{"compound": "As1 Fe2 Te1", "space_group": "P6_3/mmc, #194", "method": "MACE-MPA-0 (machine-learned potential)", "remark": "without LO-TO splitting", "top optical phonon [cm⁻¹]": 194}
{"compound": "Fe-Sn compound Fe5Sn", "space_group": "P-3m1, #164", "method": "PET-OMat-S (machine-learned potential)", "shear modulus (Hill average) [GPa]": 51.20, "Young's modulus (Hill average) [GPa]": 134.7, "elastic constant C11 [GPa]": 226.5, "elastic constant C12 [GPa]": 86.17, "elastic constant C13 [GPa]": 59.91, "elastic constant C33 [GPa]": 230.5}
{"compound": "Sn7SiC4", "space_group": "P3m1", "method": "SCAN", "density of states within about 0.4 eV of the Fermi level [states/eV per atom]": 0.275}
{"compound": "A15 tungsten", "system": "-0.5% strain applied along the [110] axis", "observed": "unstrained W (Pm-3n): volume = 16.42 Å³/atom (diffraction)", "method": "spline MEAM (force field)", "volume [Å³ per atom]": 16}
{"compound": "ordered Cd0.2Hg0.6Mg0.2Te", "space_group": "R3m, #160", "system": "under an applied pressure of 3 GPa", "method": "HSE", "change in volume [%]": -6.279}
{"compound": "WPbS2Se2", "space_group": "P3m1", "method": "rev-vdW-DF2", "energy of formation [eV per atom]": -0.1}
{"compound": "thallium indium selenide TlInSe", "space_group": "C2/m, #12", "method": "LDA (VWN)", "density of states within about 0.2 eV of the Fermi level [states/eV per atom]": 0.192}
{"compound": "NaS", "space_group": "Cmce", "system": "+2.25% shear strain between [100] and [010]", "method": "GLLB-SC", "mean electron mass [electron masses]": 0.83}